Calculated properties

With HSE06, we obtain for the (10-10) surface plane of corundum-type In2S3 (film thickness 3.8 Å) an ionization energy of 7.1 eV.
Calculations on a barium atom occupying a lanthanum lattice site in intermetallic La2Ru3Co in R-3m, no. 166 (1 in every 8 substituted) with r²SCAN yield a substitution energy of 1.9 eV.
With rMS-RPBEl, we obtain for intermetallic BaSrPd2Pb6 in Amm2, no. 38 (remark: doubtful: it includes the strain energy of another functional's geometry) a ΔH_mix relative to SrPdPb3 (I4mm) and BaPdPb3 (I4mm) of 0.205 meV per atom.
With r²SCAN, we obtain for a neutral sodium vacancy in sodium cerium selenide (NaCeSe2) in R-3m, no. 166 (pure-element reservoirs, 28-atom supercell) (remark: doubtful: it includes the strain energy of another functional's geometry) a defect formation enthalpy ΔH_f of 2.2 eV.
With PBEsol, we obtain for Pb substituting for Ga in Ga2Te5 in I4/m (1 in 16) (remark: doubtful: the moment doesn't fit the electron count, so bands are partly filled on this k-mesh) a computed widest gap in the density of states around E_F of 0.379 eV and a computed gap between the highest occupied and lowest unoccupied levels of 0.000 eV. Measurements on Ga2Te5 (I4/m) find a smallest direct gap of 1.36 eV (film, optical absorption corrected for scattering).
Calculations on a gallium atom occupying a tellurium lattice site in InSiTe3 in P-31m, no. 162 (1 in every 18 substituted) with vdW-DF (remark: doubtful: it includes the strain energy of another functional's geometry) yield a substitution energy of 1.3 eV.
With HISS, we obtain for the (101) surface of YCu4Zn2 in I4/mmm (3.9 Å film) an average DOS within approximately ±0.2 eV of the Fermi level of 0.413 states/eV per atom.
Calculations on the (11-20) surface plane of lanthanum palladium silicide (LaPdSi) in P63/mmc, no. 194 (film thickness 8.4 Å) with r²SCAN yield a vacuum work function of 3.8 eV.
With HSE06, we obtain for Nb2TiVS6O2 in C2/m a net magnetization of 0.2 μB/atom.
With MACE-MPA-0 (machine-learned potential), we obtain for intermetallic CrIr2Rh in I-4m2, no. 119 a bulk modulus of 304 GPa.
Calculations on ordered Rb2Al1.5In1.5 in Imm2, no. 44 with MACE-MPA-0 (machine-learned potential) (remark: doubtful: the cell and its end members may not have kept one structure) yield a ΔH_mix relative to Rb2In3 (I4/mmm) and Rb2Al3 (I4/mmm) of 45.48 meV per atom.
Calculations on the (100) surface plane of SnHg2SiAs4 in I-4, no. 82 (film thickness 12.0 Å) with HISS yield a computed band gap E_g of 1.3 eV.
Calculations on a gallium atom occupying a tin lattice site in cubic antiperovskite SnBa3N (1 in every 8 substituted) with HSE06 yield an average DOS within approximately ±0.4 eV of the Fermi level of 1.006 states/eV per atom.
With PBEsol, we obtain for the (110) surface plane of intermetallic Mn3Co in Fm-3m, no. 225 (film thickness 7.9 Å) (remark: doubtful) a net magnetization of 1.2 μB/atom.
Calculations on a neutral Pt vacancy (next to 8 Pt and 4 W) in WPt6Ag in P4/mmm (32-atom cell) with MS-B86bl yield an average DOS within approximately ±0.4 eV of the Fermi level of 0.673 states/eV per atom.
Calculations on the (100) surface plane of strontium ruthenium silver phosphide (SrRuAgP) in P4/nmm, no. 129 (film thickness 7.9 Å) with mBEEF yield an average DOS within approximately ±0.2 eV of the Fermi level of 0.591 states/eV per atom.